When rhombohedral selenium (R-3) (pressure: 6 GPa) is calculated with HSE06+D3 (remark: without LO-TO splitting), the ω_max(Γ) is 257 cm⁻¹. Experiment gives Se (trigonal, P3121) at ambient pressure a highest zone-centre phonon of 233 cm⁻¹ (vibrational spectroscopy).
We ran SevenNet-0 (machine-learned potential) on Ga2Al3N3P2 (R3m) (remark: without LO-TO splitting) and found that its ω_max(Γ) is 677 cm⁻¹.
When SrO2 (Pa-3) is calculated with r2SCAN (remark: without LO-TO splitting), the ω_max(Γ) is 881 cm⁻¹. Measurements on SrO2 (I4/mmm) find a highest zone-centre phonon of 865 cm⁻¹ (powder, Raman).
When hcp Cd (P63/mmc) (at 3 GPa) is calculated with HSE06 (remark: without LO-TO splitting), the ω_max(Γ) is 98 cm⁻¹.